First-principles data

Crystal  Symmetry  System  Method  Result  measured
Sn3Si4C3Ge4  R3m  at 4 GPa  r²SCAN+rVV10  unit-cell parameter a 3.238 Å; unit-cell edge length c 79.99 Å; density 5.451 g/cc; mean distance to the closest neighbouring atom 2.189 Å; shortest bond length from Ge to its first coordination sphere 2.325 Å; maximum first-shell Ge–neighbour separation r_max 2.660 Å  -
Sr3SiSe  P3m1  at 4 GPa  GGA-PBE  unit-cell parameter a 4.832 Å; unit-cell edge length c 7.563 Å; density 4.016 g/cc; mean distance to the closest neighbouring atom 3.071 Å; shortest bond length from Sr to its first coordination sphere 2.849 Å; maximum first-shell Sr–neighbour separation r_max 3.665 Å  -
LaGaO3  Imma  -1.6% biaxial strain in the (010) plane  GGA-PBEsol  unit-cell parameter a 5.382 Å; lattice constant b 7.863 Å; unit-cell edge length c 5.448 Å; density 7.393 g/cc; mean distance to the closest neighbouring atom 2.040 Å; shortest bond length from Ga to its first coordination sphere 1.943 Å  unstrained LaGaO3 (perovskite, Pnma): density = 7.208 g/cm³ (from unit-cell volume)
MgO  -  -  r²SCAN  unit-cell parameter a 4.195 Å; density 3.627 g/cc; mean distance to the closest neighbouring atom 2.097 Å; shortest bond length from O to its first coordination sphere 2.097 Å; maximum first-shell O–neighbour separation r_max 2.097 Å  a = 4.21 Å (NaCl type, 273 K, regression of lattice parameter data, value at 0 C), density = 3.581 g/cm³ (halite structure, calculated from X-ray cell)
SnTiPb2O6  P4/mmm, #123  at 3 gigapascals  GGA-PBE  unit-cell parameter a 4.035 Å; unit-cell edge length c 8.014 Å; density 8.615 g/cc; mean distance to the closest neighbouring atom 2.144 Å; shortest bond length from Pb to its first coordination sphere 2.787 Å; maximum first-shell Pb–neighbour separation r_max 2.901 Å  -
GaIn3Ag3Au  Amm2, #38  -  GGA-PBE  unit-cell parameter a 5.225 Å; lattice constant b 6.272 Å; unit-cell edge length c 10.03 Å; density 9.448 g/cc; mean distance to the closest neighbouring atom 2.923 Å; shortest bond length from Au to its first coordination sphere 2.938 Å  -
FeMnSr2O6  Fm-3m, #225  -  GGA-PBE  unit-cell parameter a 7.714 Å; density 5.527 g/cc; mean distance to the closest neighbouring atom 2.086 Å; shortest bond length from Mn to its first coordination sphere 1.932 Å; maximum first-shell Mn–neighbour separation r_max 1.932 Å  -
Pt3Zn3SnSb  Pmm2  +1.5% biaxial strain in the (100) plane  GGA-PBE  unit-cell parameter a 4.770 Å; lattice constant b 6.237 Å; unit-cell edge length c 4.724 Å; density 12.07 g/cc; mean distance to the closest neighbouring atom 2.682 Å; shortest bond length from Sb to its first coordination sphere 2.703 Å  -
omega-Ti  -  ε_biax = +0.8% in the (11-20) plane  LDA  unit-cell parameter a 4.471 Å; unit-cell edge length c 2.793 Å; density 4.969 g/cc; mean distance to the closest neighbouring atom 2.637 Å; shortest bond length from Ti to its first coordination sphere 2.560 Å; maximum first-shell Ti–neighbour separation r_max 2.940 Å  unstrained Ti (α, P63/mmc): density = 4.506 g/cm³; unstrained Ti (ω, hP2, P6/mmm): a = 4.625, c = 2.813 Å (metastable, decompressed)
ZrRuS4  Cmmm, #65  at 2.5 gigapascals  GGA-PBEsol  unit-cell parameter a 8.021 Å; lattice constant b 8.137 Å; unit-cell edge length c 3.558 Å; density 4.585 g/cc; mean distance to the closest neighbouring atom 2.346 Å; average distance from the Zr site to its 6 nearest neighbors 2.500 Å  -
Zr2HfSiO8  C2/m, #12  -3% uniaxial strain parallel to [100]  GGA-PBEsol  unit-cell parameter a 8.958 Å; lattice constant b 6.243 Å; unit-cell edge length c 4.806 Å; density 6.389 g/cc; mean distance to the closest neighbouring atom 1.909 Å; shortest bond length from O to its first coordination sphere 1.817 Å  -
Ti3C2Si  P63/mmc  -  GGA-PBE  unit-cell parameter a 3.072 Å; unit-cell edge length c 17.74 Å; density 4.482 g/cc; mean distance to the closest neighbouring atom 2.210 Å; shortest bond length from Ti to its first coordination sphere 2.091 Å; maximum first-shell Ti–neighbour separation r_max 2.189 Å  a = 3.06, c = 17.67 Å (MAX phase), density = 4.53 g/cm³ (theoretical (full) density)
WTa4N5  P-6m2, #187  +2% uniaxial strain parallel to [0001]  r²SCAN  unit-cell parameter a 2.919 Å; unit-cell edge length c 14.67 Å; density 15.01 g/cc; mean distance to the closest neighbouring atom 2.228 Å; shortest bond length from N to its first coordination sphere 2.212 Å; maximum first-shell N–neighbour separation r_max 2.246 Å  -
WTiO4  C2/m  -  GGA-PBE  unit-cell parameter a 9.935 Å; lattice constant b 3.821 Å; unit-cell edge length c 7.956 Å; density 6.904 g/cc; mean distance to the closest neighbouring atom 1.964 Å; lattice angle β of the conventional cell 109.6 degrees  -
Zn2Ba  Imma, #74  ε_biax = -3% in the (001) plane  GGA-PBE  unit-cell parameter a 4.421 Å; lattice constant b 7.534 Å; unit-cell edge length c 10.16 Å; density 5.263 g/cc; mean distance to the closest neighbouring atom 2.872 Å; shortest bond length from Ba to its first coordination sphere 3.552 Å  -
Ni7Co2Fe3  Amm2, #38  +1% uniaxial strain parallel to [001]  GGA-PBEsol  unit-cell parameter a 3.440 Å; lattice constant b 14.83 Å; unit-cell edge length c 4.996 Å; density 9.074 g/cc; mean distance to the closest neighbouring atom 2.445 Å; shortest bond length from Fe to its first coordination sphere 2.437 Å  -
ordered PbS0.5Se0.5  P4/mmm, #123  -1% uniaxial strain parallel to [001]  GGA-PBEsol  unit-cell parameter a 4.253 Å; unit-cell edge length c 5.944 Å; density 8.116 g/cc; mean distance to the closest neighbouring atom 2.972 Å; shortest bond length from S to its first coordination sphere 2.972 Å; maximum first-shell S–neighbour separation r_max 3.007 Å  -
Bi2S3  -  sheet  GGA-PBEsol  unit-cell parameter a 3.987 Å; mean distance to the closest neighbouring atom 2.765 Å; thickness between the outermost atoms 6.595 Å; shortest bond length from S to its first coordination sphere 2.718 Å; maximum first-shell S–neighbour separation r_max 2.955 Å  -
D023 Al3Hf  -  ε_biax = +3% in the (110) plane  r²SCAN  unit-cell parameter a 4.015 Å; unit-cell edge length c 17.57 Å; density 6.088 g/cc; mean distance to the closest neighbouring atom 2.784 Å; shortest bond length from Al to its first coordination sphere 2.784 Å; maximum first-shell Al–neighbour separation r_max 3.046 Å  unstrained Al3Hf (I4/mmm): a = 3.988, c = 17.14 Å (powder X-ray diffraction), density = 6.31 g/cm³ (X-ray)
CuGd3SiS7  P63, #173  -  PBE+U  unit-cell parameter a 10.02 Å; unit-cell edge length c 5.734 Å  a = 9.946 Å (hexagonal)
SnO  -  sheet  r²SCAN  unit-cell parameter a 3.777 Å; mean distance to the closest neighbouring atom 2.225 Å; thickness between the outermost atoms 2.354 Å; shortest bond length from Sn to its first coordination sphere 2.225 Å; maximum first-shell Sn–neighbour separation r_max 2.225 Å  -
InGaN2  Cm  -1% uniaxial strain along [010]  GGA-PBEsol  unit-cell parameter a 22.69 Å; lattice constant b 3.316 Å; unit-cell edge length c 5.853 Å; density 6.637 g/cc; mean distance to the closest neighbouring atom 2.000 Å; shortest bond length from N to its first coordination sphere 1.916 Å  -
CrNi3Ge2  Pnma  -  GGA-PBE  unit-cell parameter a 6.084 Å; lattice constant b 3.618 Å; unit-cell edge length c 13.89 Å  -
BiScSr2O6  P4/mmm, #123  -  GGA-PBEsol  unit-cell parameter a 4.131 Å; unit-cell edge length c 8.225 Å; density 6.212 g/cc; mean distance to the closest neighbouring atom 2.186 Å  -
NbHf2Sc  Pmm2, #25  -  GGA-PBE  unit-cell parameter a 3.118 Å; lattice constant b 4.988 Å; unit-cell edge length c 5.544 Å; density 9.530 g/cc; mean distance to the closest neighbouring atom 3.050 Å; shortest bond length from Hf to its first coordination sphere 3.015 Å  -
Pb3Sn2S2Se3  R3m  -  GGA-PBEsol  unit-cell parameter a 4.212 Å; unit-cell edge length c 51.58 Å; density 7.292 g/cc; mean distance to the closest neighbouring atom 2.962 Å; shortest bond length from S to its first coordination sphere 2.889 Å; maximum first-shell S–neighbour separation r_max 2.969 Å  -
RuVO4  Cmmm, #65  -  GGA-PBE  unit-cell parameter a 6.578 Å; lattice constant b 6.673 Å; unit-cell edge length c 2.797 Å; density 5.843 g/cc; mean distance to the closest neighbouring atom 1.922 Å; shortest bond length from V to its first coordination sphere 1.907 Å  -
Zr2LaKO6  I-42m, #121  ε_biax = +1.2% in the (001) plane  r²SCAN  unit-cell parameter a 5.815 Å; unit-cell edge length c 8.353 Å; density 5.367 g/cc; mean distance to the closest neighbouring atom 2.208 Å; shortest bond length from Zr to its first coordination sphere 2.088 Å; maximum first-shell Zr–neighbour separation r_max 2.120 Å  -
Zn7HgSeTe7  Pm, #6  -  r²SCAN  unit-cell parameter a 7.478 Å; lattice constant b 4.314 Å; unit-cell edge length c 14.20 Å; density 5.910 g/cc; mean distance to the closest neighbouring atom 2.618 Å; lattice angle β of the conventional cell 90.04 degrees  -
Mo3WSe4Te4  P-6m2, #187  -  rev-vdW-DF2  unit-cell parameter a 3.419 Å; unit-cell edge length c 27.08 Å; density 7.864 g/cc; mean distance to the closest neighbouring atom 2.627 Å; shortest bond length from Se to its first coordination sphere 2.556 Å; maximum first-shell Se–neighbour separation r_max 2.565 Å  -
GeSi2N4  Imma, #74  ε_biax = -0.8% in the (001) plane  GGA-PBE  unit-cell parameter a 5.577 Å; lattice constant b 5.597 Å; unit-cell edge length c 8.013 Å; density 4.908 g/cc; mean distance to the closest neighbouring atom 1.832 Å; shortest bond length from N to its first coordination sphere 1.781 Å  -
Al3YLa2O9  Cmmm, #65  at 12 gigapascals  GGA-PBEsol  unit-cell parameter a 5.204 Å; lattice constant b 15.60 Å; unit-cell edge length c 3.676 Å; density 6.587 g/cc; mean distance to the closest neighbouring atom 1.983 Å; shortest bond length from Y to its first coordination sphere 2.542 Å  -